Task: estimate the DFT-PBEsol result for cubic O3SrV.
Answer: density of states N(E) averaged over approximately E_F ± 0.4 eV 0.317 states/eV per atom, Hill shear modulus 119.3 GPa, E_Hill 298.8 GPa, elastic stiffness c11 356.1 GPa, elastic stiffness c12 123.0 GPa and elastic stiffness c44 121.2 GPa
Measurements on it find a shear modulus of 90 GPa and a Young's modulus of 224 GPa.

Q: What does AM05 give for Ge2HfSi6Ti2Zr (space group C2, No. 5)?
A: The density of states N(E) averaged over approximately E_F ± 0.4 eV is 0.361 states/eV per atom.

Task: estimate the DFT-PBEsol result for N3Nb2V (space group P-6m2, No. 187) (+3.6% (0001) biaxial strain, out-of-plane dimension fixed).
Answer: density of states N(E) averaged over approximately E_F ± 0.4 eV 0.259 states/eV per atom, strain energy E_s 59.17 meV per atom and avg. in-plane stress (+ = tension) 24.75 GPa

Q: What does DFT-PBEsol give for C6Ta5Zr (space group P-3m1, No. 164)?
A: The density of states N(E) averaged over approximately E_F ± 0.4 eV is 0.304 states/eV per atom.

Task: estimate the DFT-PBE result for N6Ta5 (space group P6_3/mcm, No. 193) (uniaxially strained by +1.6% along [11-20], zero transverse strain) (remark: doubtful).
Answer: density of states N(E) averaged over approximately E_F ± 0.4 eV 0.284 states/eV per atom

Task: estimate the DFT (LDA) result for O8Ti3V (space group P-4m2, No. 115) (+3% uniaxial strain parallel to [001]) (remark: doubtful: the average over energy may be far from the value at the Fermi level itself, and can even change the other way).
Answer: density of states N(E) averaged over approximately E_F ± 0.4 eV 0.244 states/eV per atom and degree of spin polarisation around E_F 85.31 %

Q: What does DFT-PBE give for CGe5Si6 (space group P3m1, No. 156) (+1.6% (0001) biaxial strain, out-of-plane dimension fixed)?
A: The density of states N(E) averaged over approximately E_F ± 0.4 eV is 0.080 states/eV per atom and the avg. in-plane stress (+ = tension) is 2.953 GPa.

Task: estimate the DFT (LDA) result for Co2Ge8NiPt (space group C2/m, No. 12).
Answer: density of states N(E) averaged over approximately E_F ± 0.4 eV 0.343 states/eV per atom

Q: What does DFT-PBEsol give for LiO3Zn2 (space group C2/c, No. 15) (-1.6% uniaxial strain parallel to [010]) (remark: doubtful)?
A: The density of states N(E) averaged over approximately E_F ± 0.4 eV is 0.567 states/eV per atom.

Q: What does DFT-PBE give for Ge2SiTe8Zr (space group C2/m, No. 12)?
A: The density of states N(E) averaged over approximately E_F ± 0.4 eV is 0.558 states/eV per atom.

Q: What does DFT-PBEsol give for Cu2SSe (space group P3m1) (-2% biaxial strain in the (100) plane)?
A: The density of states N(E) averaged over approximately E_F ± 0.4 eV is 0.340 states/eV per atom, the strain energy E_s is 4.131 meV per atom and the avg. in-plane stress (+ = tension) is -1.856 GPa.

Task: estimate the optB88-vdW result for AlSi2Ti3 (space group P6_3/mmc, No. 194).
Answer: density of states N(E) averaged over approximately E_F ± 0.4 eV 0.595 states/eV per atom

Task: estimate the WC result for Pt2GeSi (space group P21/c) (on the lattice of Ni2GeSi).
Answer: density of states N(E) averaged over approximately E_F ± 0.4 eV 0.221 states/eV per atom

Task: estimate the SCAN result for W6Cr7 (space group R-3m) (remark: doubtful: the average over energy may be far from the value at the Fermi level itself, and can even change the other way).
Answer: density of states N(E) averaged over approximately E_F ± 0.4 eV 0.968 states/eV per atom

Task: estimate the DFT-r2SCAN result for Al2NbNi9 (space group P4/mmm, No. 123) (+1.5% uniaxial strain parallel to [100]) (remark: doubtful).
Answer: density of states N(E) averaged over approximately E_F ± 0.4 eV 0.485 states/eV per atom

Q: What does DFT (LDA) give for Zn2Cd3Sn3O8 (space group P4mm)?
A: The density of states N(E) averaged over approximately E_F ± 0.4 eV is 0.165 states/eV per atom.